Computed values

Tl2SiSeS2 (P-1) | r2SCAN+rVV10 | bulk modulus divided by modulus of rigidity: 2.27 | longitudinal acoustic velocity: 2.40 km/s | transverse elastic wave velocity vt: 1.26 km/s | mean sound velocity vm: 1.41 km/s | Debye characteristic temperature: 141 K | minimum lattice thermal conductivity: 0.31 W/(m K)
Y2TiSnO7 (Imma) | r2SCAN shifted to the HSE06 gap | long-wavelength limit of the optical refractive index n∞: 2.04 | high-frequency dielectric constant ε∞: 4.15 | optical constant n at 589 nm: 2.08 | long-wavelength birefringence: 0.029 | birefringence at a wavelength of 589 nm: 0.035 | Abbe coefficient: 33
Na2Mn2GeS6 (C2/m) | DFT (r2SCAN) | E_form: -0.91 eV per atom
tungsten diselenide (P63mc) | r2SCAN shifted to the HSE06 gap + spin-orbit coupling | ordinary refractive index at 589 nm: 4.44 | n (E ∥ c, λ = 589 nm): 3.20; vs measured: WSe2 (P63/mmc): refractive index = 3.99 (at 1550 nm, in the basal plane, spectroscopic ellipsometry), refractive index = 4.5
Ti2Mn2Ir2GaAl (C222) | DFT (r2SCAN) | mean-field transition temperature TMF: 638 K | Curie–Weiss temperature: -821 K | energy width of the spin-wave spectrum: 108 meV
Ta4CrRu3 (P4/mmm) | DFT (r2SCAN) | net μ_spin (SOC): 0.47 μB per formula unit
SrAgGa2Ge (Imm2) | DFT (r2SCAN) | elastic tensor component C55: 36.3 GPa | elastic tensor component C66: 29.8 GPa
TmAgSn (P-62m) | hybrid DFT (HSE06) (remark: 4f levels left out) | calculated band-gap energy: 0.00 eV
Ta3MoMn2 (P4/mmm) | DFT (r2SCAN) | Fermi-level DOS including spin-orbit effects: 0.64 per eV per atom
Mn7Fe (Fm-3m) | DFT (r2SCAN) | volume dependence of the magnetic moment, ∂ln m/∂ln V: 0.68 | hydrostatic bulk modulus: 101 GPa
3R graphite (carbon) | r2SCAN+rVV10 | interband imaginary permittivity ε″ at 3 eV: 5.3 | interband imaginary permittivity ε″ at 5 eV: 3.6
Y3Sc2Zn3 (Immm) | DFT (r2SCAN) | bare Drude plasma energy: 2.86 eV | lowest principal unscreened plasma frequency: 2.22 eV | lowest plasmon energy: 13.00 eV | solar-weighted absorptance of an optically thick sample: 47 % | fraction of daylight transmitted by a 10-nm-thick film: 28 % | hyperbolic bandwidth: 0.00 eV